DFT results

crystal & symmetry & lab value & functional & calculated VBM–CBM gap [eV] \\
\hline
MgS4 & C2, no. 5 & - & DD-RSH-CAM & 3.70 \\
Mn2ThO6 & P-31m, no. 162 & - & r²SCAN+U & 2.80 \\
KBeF3 & P21 & - & HSE06 & 9.75 \\
YbCoIn5 & P4/mmm & band gap = 0 eV (a metal, no gap) & r2SCAN & 0.00 \\
SrH2 (strontium dihydride) & R-3m, no. 166 & - & HSEsol & 1.42 \\
Bi2MgO6 (magnesium bismuthate) & P42/mnm, no. 136 & band gap = 1.66 eV (trirutile, powder, UV-Vis diffuse reflectance) & HSE06 with spin-orbit coupling & 1.09 \\
ZnMn2O3 & I-4m2, no. 119 & - & r2SCAN & 0.51 \\
Sr2P2Se6 & P21/c, no. 14 & - & HSEsol & 3.16 \\
LiSbS2 & C2/c, no. 15 & - & HSE06 & 0.92 \\
KLi6AsSe2 & R-3m, no. 166 & - & HSE06 & 2.55 \\
Rb2KAu3P2 & R-3m, no. 166 & - & HSE06 & 1.77 \\
V3Ni3Sb2Te & P3m1 & - & r2SCAN & 0.00 \\